Computed values

Crystal	Space group	Case	Method	Remark	Result	lab value
Nb$_{2}$TiMo	C2/m	-	LDA (VWN)	-	density of states within about 0.2 eV of the Fermi level 1.294 states/eV per atom; mean Fermi velocity 4.366 10⁵ m/s	-
In2S	Cmcm	-	HSE06	-	formation energy -0.33 eV/atom	-
MgCd2Te3	Cmc21	-0.75% uniaxial strain along [001]	r2SCAN	-	lattice constant a 13.86 Å; lattice constant b 8.002 Å; lattice constant c 7.502 Å; density 5.045 g/cm³; mean distance to the nearest neighbour 2.808 Å; shortest distance from Mg to its first shell of neighbours 2.792 Å	-
ScHf$_{5}$	P$\bar{6}$2m	-	PBEsol	without LO-TO splitting	highest zone-center phonon frequency 211 cm-1	-
LaTiPt$_{2}$Ge$_{2}$	P$\bar{3}$m1	-	PBEsol	-	density 10.70 g/cm³; mean distance to the nearest neighbour 2.663 Å; lattice constant a 4.309 Å; lattice constant c 6.972 Å; mean distance from the Ti site to its 12 nearest neighbours 2.834 Å	-
Ga$_{5}$NAs$_{4}$	I$\bar{4}$m2	-	PBEsol	-	elastic constant C44 56.43 GPa; Poisson's ratio (Hill average) 0.262; Vickers hardness (empirical estimate) 6.897 GPa; longitudinal speed of sound in a polycrystal 5.067 km/s; transverse speed of sound in a polycrystal 2.878 km/s; elastic Debye temperature 351.3 K	-
thortveitite-type In2Ge2O7	C2/m	-	HSE06	doubtful: the result may have an error that comes from the set-up or the analysis	lowest optical phonon at the zone centre (negative if imaginary) 44.53 cm⁻¹	-
TaSi	P2$_{1}$3	-	HSE06	doubtful: it includes the strain energy of another functional's geometry	formation energy -0.54 eV/atom	-
BaB$_{2}$SnO$_{6}$	R$\bar{3}$	-1% biaxial strain parallel to (0001)	HSE06	-	calculated band gap 5.73 eV	-
PbSn	R-3m	-3% uniaxial strain along [1-100]	LDA	-	volume 34.6 Å³/atom	-
dicobalt nitride	Pnnm	+0.8% biaxial strain parallel to (001)	LDA	-	volume 8.7 Å³/atom	unstrained Co2N (Pnnm): volume 9.52 Å³/atom (diffraction)
ScGaN$_{2}$	P2/m	-2.4% biaxial strain parallel to (100)	PET-OMAD-S (machine-learned potential)	-	energy relative to the unstrained cell 17.45 meV/atom; mean in-plane stress, positive in tension -11.66 GPa	-
MoIr2Zn	P4/mmm	-	PBEsol	-	calculated band gap 0.00 eV	-
KYS$_{2}$	R$\bar{3}$m	+2% (11$\bar{2}$0) biaxial strain, out-of-plane dimension fixed	PET-OMAD-S (machine-learned potential)	-	lowest optical phonon at the zone centre (negative if imaginary) 89.09 cm⁻¹	-
Ba2NiCu	Amm2	on the lattice of Ba2PtCu	AM05	-	density of states within about 0.2 eV of the Fermi level 0.796 states/eV per atom; mean Fermi velocity 3.265 10⁵ m/s	-
CdNbNi2	P4/mmm	on the lattice of CdNbPt2	r2SCAN+rVV10	doubtful	mean Fermi velocity 3.757 10⁵ m/s	-
MgAuSb	F$\bar{4}$3m	-	r2SCAN	-	shear modulus (Hill average) 28.73 GPa; Young's modulus (Hill average) 76.96 GPa; elastic constant C11 105.3 GPa; elastic constant C12 67.19 GPa; elastic constant C44 37.82 GPa; highest zone-centre vibration of the computed cell 216.9 cm⁻¹	-
indium monoarsenide	P4/nmm	-	LDA	doubtful	density of states within about 0.2 eV of the Fermi level 0.253 states/eV per atom	-
delafossite copper(I) gallium oxide	R$\bar{3}$m	-	HSE06	-	volume 11.0 Å³/atom	volume 11.32 Å³/atom (diffraction)
PbSiO$_{4}$	I$\bar{4}$	-	PBE0	-	calculated band gap 4.35 eV	-
Ga$_{2}$TeSe	P4mm	-	optB88-vdW	-	elastic Debye temperature 194.6 K	-
KRbRuS$_{2}$Cl$_{4}$	I$\bar{4}$m2	-	PBEsol	doubtful	hole mass (harmonic mean over directions) 0.909 m_e	-
Ti$_{3}$Mo$_{2}$Rh	P4/mmm	-	HSE06	-	lowest optical phonon at the zone centre (negative if imaginary) 71.28 cm⁻¹	-
CuAsSe	P$\bar{3}$m1	-	WC	-	density of states within about 0.2 eV of the Fermi level 0.306 states/eV per atom	-
Sc$_{2}$ZnAl$_{3}$	Pmm2	-	MACE-MPA-0 (machine-learned potential)	without LO-TO splitting	highest zone-center phonon frequency 376 cm-1	-
SnGe$_{3}$Pb$_{6}$	I$\bar{4}$m2	-	HSE06	-	lowest optical phonon at the zone centre (negative if imaginary) 16.18 cm⁻¹	-
B$_{3}$PAsSb	Imm2	at p = 9 GPa	OFR2	-	volume 13.5 Å³/atom	-
Pb$_{4}$ZnS$_{3}$Se$_{2}$	I4mm	-	HSE06	-	formation energy -0.54 eV/atom	-
Mg5HgS2Se2Te2	P1	-	PET-OMAD-S (machine-learned potential)	-	shear modulus (Hill average) 13.53 GPa; Young's modulus (Hill average) 36.87 GPa; Poisson's ratio (Hill average) 0.363; longitudinal speed of sound in a polycrystal 3.942 km/s; transverse speed of sound in a polycrystal 1.830 km/s; elastic Debye temperature 203.6 K	-
In$_{4}$S$_{4}$TeSe	Imm2	-	r2SCAN	-	mean electronic relative permittivity 4.965; long-wavelength refractive index (mean over directions) 2.228	-
wurtz-stannite CZSiS	-	under uniaxial strain of +1.5% in the [001] direction	AM05	-	volume 17.8 Å³/atom	unstrained Cu2ZnSiS4 (Pmn21): volume 18.26 Å³/atom (296 K, diffraction)
MgCd2SbClI2	Pm	-	MACE-MPA-0 (machine-learned potential)	without LO-TO splitting	highest zone-center phonon frequency 239 cm-1	-